DFT results

Within PET-OMat-S (machine-learned potential), hexagonal Co3Ir (space group P-6m2, #187) is found to have a V/N of 12.1 A^3/atom.

Within PET-MAD-S 1.6 (machine-learned potential), tetragonal CuS4ScZn2 (space group I-42m, #121) is found to have a V/N of 20.2 A^3/atom.

orthorhombic LaRu6Si4Y (space group Pmmm, #47) (ε_biax = -1% in the (010) plane) was studied in GGA-PBEsol, where its V/N equals 15.9 A^3/atom.

Within rigid-ion Morse (force field), orthorhombic O4SiSn (space group Cmmm, #65) (ε_biax = -0.75% in the (001) plane) is found to have a V/N of 10.0 A^3/atom.

Within DFT-LDA, monoclinic BaO6Sn3Sr2 (space group C2, #5) (ε_biax = -3.6% in the (001) plane) is found to have a V/N of 16.0 A^3/atom.

4H-copper (space group P63/mmc, #194) (under uniaxial strain of +1% in the [11-20] direction) was studied in DFT-LDA, where its V/N equals 10.9 A^3/atom. When unstrained Cu (Fm-3m) is measured, the volume is 11.81 Å³/atom (diffraction).

orthorhombic CoF4Pd (space group Cmmm, #65) (ε_biax = +1% in the (001) plane) was studied in CHGNet 0.3.0 (machine-learned potential), where its V/N equals 13.4 A^3/atom.

Within PET-MAD-S 1.6 (machine-learned potential), tetragonal Ga6KNa3 (space group I4mm, #107) (ε_biax = +1.5% in the (001) plane) is found to have a V/N of 24.7 A^3/atom.

zinc blende boron phosphide was studied in r2SCAN meta-GGA, where its V/N equals 11.7 A^3/atom. Experimentally, it has a volume of 11.77 Å³/atom (diffraction).

hexagonal CuSn3Zr5 (space group P63/mcm, #193) (under uniaxial strain of -2% in the [11-20] direction) was studied in GGA-PBEsol, where its V/N equals 20.2 A^3/atom.

Within GFN1-xTB (tight binding), orthorhombic MoS8W3 (space group Imm2, #44) is found to have a V/N of 17.2 A^3/atom.

Within PBE+D3(BJ), berndtite (tin disulfide) (space group P-3m1, #164) is found to have a V/N of 22.5 A^3/atom.

orthorhombic manganese sulfide (MnS) (space group Cmc21, #36) (under uniaxial strain of -2.25% in the [100] direction) was studied in MACE-MPA-0 (machine-learned potential), where its V/N equals 22.8 A^3/atom. Measurements on unstrained MnS (F-43m) find a volume of 21.95 Å³/atom (diffraction).

cubic silver (Ag) (space group Fm-3m, #225) was studied in DFT-LDA, where its V/N equals 16.0 A^3/atom. When Ag (Fm-3m) is measured, the volume is 17.06 Å³/atom (diffraction).

α-CsPbI3 (space group Pm-3m) was studied in WC, where its V/N equals 49.5 A^3/atom. When CsPbI3 (Pnma) is measured, the volume is 44.39 Å³/atom (293 K, diffraction).

Within PET-MAD-S 1.6 (machine-learned potential), orthorhombic Au6GeSn (space group Pmm2, #25) (ε_biax = -1.6% in the (001) plane) (remark: doubtful: it relaxed to a cell whose proportions differ from the given one's by over 8%) is found to have a V/N of 18.4 A^3/atom.